| crystal | space group | system | method | remark | result | expt. |
|---|---|---|---|---|---|---|
| orthorhombic GaAl₂As₃ | No. 44 | - | PET-MAD-S 1.6 (machine-learned potential) | - | V/N 23 Å^3/atom | - |
| orthorhombic RuCuBC | No. 38 | - | r²SCAN | - | electronic density of states near the Fermi level (within about 0.2 eV) 0.404 states/eV per atom; average electron speed at the Fermi level 3.773 10⁵ m/s | - |
| orthorhombic Cr₃AlB₄ | No. 47 | - | PET-OMat-S (machine-learned potential) | - | V/N 9 Å^3/atom | volume = 8.83 Å³/atom (diffraction) |
| trigonal GeSi₅ | No. 156 | - | HSE06@PBE | - | theoretical energy band gap 1.1 eV | - |
| orthorhombic Li₂FeO₃ | No. 36 | - | GGA-PBEsol | - | maximum site-projected spin moment 2.651 Bohr magnetons | - |
| rhombohedral Sb | R-3m | -2.25% uniaxial strain along [1-100], other dimensions held | SevenNet-l3i5 (machine-learned potential) | without LO-TO splitting | highest-frequency Γ mode without LO–TO splitting 149 cm^-1 | unstrained Sb (rhombohedral beta-antimony, R-3m): highest zone-centre phonon = 150.1 cm⁻¹ (Raman microscopy) |
| Ga4Sn3Pb | I-42m | at 1 GPa | GGA-PBEsol | doubtful | electronic density of states near the Fermi level (within about 0.2 eV) 0.483 states/eV per atom | - |
| rhombohedral Ta₂WCo₉ | No. 160 | -0.75% uniaxial strain parallel to [0001] | GGA-PBE | - | electronic density of states near the Fermi level (within about 0.4 eV) 0.933 states/eV per atom | - |